* MoWS2Se2 in P-6m2, +3% (0001) biaxial strain, out-of-plane dimension fixed: PBE+D3(BJ) mean distance to the closest neighbouring atom 2.491 Å, shortest center-to-vertex distance in the Mo coordination polyhedron 2.440 Å, longest Mo bond length in the first coordination shell 2.440 Å
* SrTiO3 in R3m: HSEsol theoretical min. direct gap 3.784 eV [observed: SrTiO3 (cubic perovskite, Pm-3m): smallest direct gap 3.75 eV (Γ-Γ)]
* NiAs-type molybdenum mononitride, uniaxial strain ∥ [1-100]: -1.5%: PBE V/N 10.0 Å³/atom [observed: unstrained MoN (P63mc): volume 10.01 Å³/atom (diffraction)]
* Hg4SSeTe2 in Pmm2: revPBE density of electronic states g(E) within roughly 0.2 eV on either side of the Fermi level 0.500 states/eV per atom
* TiSnS2Se2 in Cm: PBE shortest center-to-vertex distance in the S coordination polyhedron 2.317 Å, longest S bond length in the first coordination shell 2.753 Å
* Co7Fe in P4/mmm: MACE-MPA-0 (machine-learned potential) V/N 11.1 Å³/atom
* ScGaAs2 in R-3m: optB88-vdW V/N 20.5 Å³/atom
* B3 aluminum arsenide, at 2 GPa: PBE total (electronic + ionic) dielectric constant 11.3 [observed: AlAs (F-43m) at ambient pressure: static permittivity 10.06 (300 K)]
* ZrSiC2 in P3m1: LDA harmonic mean of the directional hole effective masses 1.133 m_e
* cubic Laves phase erbium dialuminide: PBE+U density of electronic states g(E) within roughly 0.2 eV on either side of the Fermi level 0.570 states/eV per atom, spin polarization near the Fermi level -22.02 %, largest on-site spin moment 3.062 Bohr magnetons [observed: ordered moment 8.8 μB (for Er, neutron diffraction)]
* TiHfSr2O6 in Pmm2, (001) plane strained biaxially by +3%: PBEsol V/N 13.5 Å³/atom
* ZrNbCN in P4/mmm, +1.2% biaxial strain in the (001) plane: PBEsol density of electronic states g(E) within roughly 0.2 eV on either side of the Fermi level 0.362 states/eV per atom, ⟨vF⟩ 7.871 10⁵ m/s, strain energy per atom 7.230 meV atom⁻¹, average of the two in-plane principal stresses (tension taken as positive) 8.472 GPa
* beta-CuPd, at 12 GPa: revPBE ⟨vF⟩ 3.917 10⁵ m/s
* Fe6CoNi5 in P4/mmm, +1% biaxial strain in the (001) plane: PBEsol (remark: doubtful: the average over energy may be far from the value at the Fermi level itself, and can even change the other way) density of electronic states g(E) within roughly 0.4 eV on either side of the Fermi level 0.882 states/eV per atom
* FeSbAs in Pmn21, +1% biaxial strain in the (001) plane: PBE cell length a 3.077 Å, b lattice parameter 5.617 Å, lattice constant c 6.245 Å, ρ 7.770 g/cm³, mean distance to the closest neighbouring atom 2.440 Å, shortest center-to-vertex distance in the Fe coordination polyhedron 2.382 Å
* Cu4Zr3Si2 in P-62m: PBEsol ΔEf -0.58 eV per atom
* high-temperature hexagonal cesium copper trichloride in P63/mmc, at 1.5 GPa: PBE cell length a 7.112 Å, lattice constant c 5.925 Å, ρ 3.874 g/cm³, mean distance to the closest neighbouring atom 2.665 Å, shortest center-to-vertex distance in the Cl coordination polyhedron 2.442 Å, longest Cl bond length in the first coordination shell 2.442 Å [observed: CsCuCl3 (α, P63/mmc) at ambient pressure: a = 7.229, c = 6.149 Å (single crystal, 470 K, X-ray diffraction)]
* hexagonal-diamond Ge in P63/mmc, at 3 GPa: r²SCAN lowest ω_opt(Γ) (< 0 if imaginary) 52.70 cm^-1
* TiVO4 in Cmmm, +1.5% biaxial strain in the (100) plane: PBE theoretical E_gap 0.00 eV
* ZnSnO3 in C2/m, +0.8% biaxial strain in the (100) plane: PET-OMat-S (machine-learned potential) V/N 12.9 Å³/atom
* Zr3P2S3 in P-62m: LAK density of electronic states g(E) within roughly 0.2 eV on either side of the Fermi level 0.146 states/eV per atom
* Zn2GeSiN4 in Pc: PBE electron band mass 0.25 m_e
* fcc Ir in Fm-3m: PBE V/N 14.4 Å³/atom [observed: volume 14.15 Å³/atom (diffraction)]
* Al2YLaO6 in I-42m, (001) plane strained biaxially by +2.4%: r²SCAN theoretical min. direct gap 4.395 eV